First-principles data

Formula & Space group & Case & Theory & Result & measured \\
\hline
CuCoO2 delafossite & - & - & r²SCAN+U & bulk modulus K 201 GPa & - \\
rhombohedral LuBiO3 & R-3 & - & HSE06 & magnetization M 0.00 μ_B/atom & - \\
K8ZnTe2Se4 & I-4 & - & HSE06+D3 & calculated Eg 0.87 eV & - \\
monoclinic Ba2TiO4 & - & - & r²SCAN+U & theoretical density 5.14 g/cc; energy relative to the most stable decomposition products -14 meV per atom & density 5.3 g/cm³ (pycnometric) \\
hexagonal TaPtAl & P6_3/mmc & - & HSE06 & cell volume per atom 15.7 Å³/atom & - \\
monoclinic CuO & C2/c & temperature: 100 & r²SCAN+U & Γ_4ph/Γ_total of heat-carrying phonons at 100 K (r2SCAN+U, BTE) 1.7 %; mean free path at which the normalized cumulative κph reaches 0.5 at 100 K in r²SCAN+U BTE calculations 506.3 nm & - \\
orthorhombic LiGa2AsTe2 & Cmc2_1 & - & r2SCAN & optical dielectric constant calculated with r2SCAN 7.97 & - \\
orthorhombic LiAl & Pmma & - & r2SCAN & cell volume per atom 16.1 Å³/atom & - \\
orthorhombic Ba2CeO4 & Pbam & - & r2SCAN & shear modulus μ 38 GPa; Young's modulus E 100 GPa & - \\
Li6ZnO4 & P42/nmc & - & r2SCAN & cell volume per atom 8.8 Å³/atom & - \\
Na6CdCl8 & Fm-3m & - & r2SCAN & cell volume per atom 23.5 Å³/atom & - \\
monoclinic Cs2LiAsO3 & P2_1/m & (10-1)-oriented surface & r2SCAN & E_surf 0.17 J m-2 & - \\
orthorhombic MgCd3Sb8 & C222 & temperature: 300, bands: hse06, carriers: holes, doping: 19 & strained cells' levels (r²SCAN, without spin-orbit coupling) & hole deformation potential Ξh 1.0 eV & - \\
monoclinic CsHgAlSe3 & P2_1/c & (011)-oriented surface & r2SCAN & ionization potential 4.88 eV & - \\
Sc8MgRu12Sn3 & I4/mmm & (001) surface & r2SCAN & E_surf 1.99 J m-2 & - \\
Sr7LaTa6V2O24 & R3 & - & r2SCAN & shear modulus μ 72 GPa; Young's modulus E 190 GPa & - \\
Ca4CoHf6Ti5O27F & P1 & - & r²SCAN+rVV10 & E_form -3.50 eV atom⁻¹ & - \\
orthorhombic ZnAs2 & C222_1 & - & r2SCAN & cell volume per atom 24.3 Å³/atom & ZnAs2 (P21/c): volume 23.29 Å³/atom (diffraction) \\
orthorhombic CaV2O6 & Cmme & temperature: 300 & Boltzmann equation in PET-MAD, on a structure that the potential relaxed and DFT didn't & direction-averaged lattice thermal conductivity at 300 K from the phonon BTE with a machine-learning interatomic potential 1.61 W/(m·K); lattice thermal conductivity (LTC) along the highest-LTC direction, MLFF-based BTE, 300 K 1.91 W/(m·K); smallest eigenvalue of κ_lat (ML potential, phonon BTE, T = 300 K) 1.37 W/(m·K); ratio of maximum to minimum directional lattice thermal conductivity at 300 K from the Boltzmann transport equation with a machine learning interatomic potential 1.39; κL,avg (300 K, isotopically pure, BTE, MLIP) 1.62 W/(m·K); average fractional linewidth Γ/ω at T = 300 K from the phonon BTE with an ML potential 3.48 % & - \\
monoclinic GeSiSe2 & P2_1/m & - & r²SCAN+rVV10 & E_form -0.26 eV atom⁻¹ & - \\
monoclinic Ge4SiS6 & Cc & - & r²SCAN+rVV10 & theoretical density 3.26 g/cc; energy relative to the most stable decomposition products 123 meV per atom; E_coh 3.89 eV atom⁻¹ & - \\
tetragonal Sr4PtAs2 & I-42d & - & r²SCAN+rVV10 & theoretical density 5.68 g/cc; energy relative to the most stable decomposition products 19 meV per atom; E_coh 4.05 eV atom⁻¹ & - \\
tetragonal LiSiC2 & I4_1/amd & - & r2SCAN & cell volume per atom 16.1 Å³/atom & - \\
monoclinic Pb3BiAuS5 & Cm & - & rev-vdW-DF2 & cell volume per atom 25.2 Å³/atom & - \\